| crystal | symmetry | system | theory | remark | result | lab value |
|---|---|---|---|---|---|---|
| orthorhombic PbTiSr2O6 | Amm2 | - | DFT-r2SCAN | - | average electron effective mass 0.50 mₑ | - |
| rhombohedral NbTaLi2O6 | R3 | R3-type order, 12% pairs of dissimilar atoms | revPBE | doubtful: it includes the strain energy of another functional's geometry | energy relative to the R3 ordering with 25% unlike pairs 114.6 meV atom⁻¹ | - |
| monoclinic AgY2KO4 | C2/m | -2.4% (010) biaxial strain | PET-MAD-S 1.6 (machine-learned potential) | - | mean atomic volume 15 Å³/atom | - |
| Cd5HgSe2Te4 | P3m1 | - | DFT-HSE06 | - | computed E_gap 0.6 eV | - |
| cubic Co2Hf | Fd-3m | - | optB88-vdW | doubtful | formation enthalpy -0.4 eV/atom | formation enthalpy = -118 kJ/mol (by direct synthesis calorimetry) |
| Sr2NbTiO6 | P4/mmm | +1.5% biaxial strain in the (001) plane | DFT-r2SCAN | - | mean atomic volume 13 Å³/atom | - |
| GdHf2Al2 | P42/mnm | - | PBE+U | - | a-axis lattice constant 7.845 Å; length of lattice vector c 7.021 Å | - |
| HfZrO4 | P21/m | +1.12% shear strain between [001] and [010] | WC | - | computed E_gap 4.1 eV | - |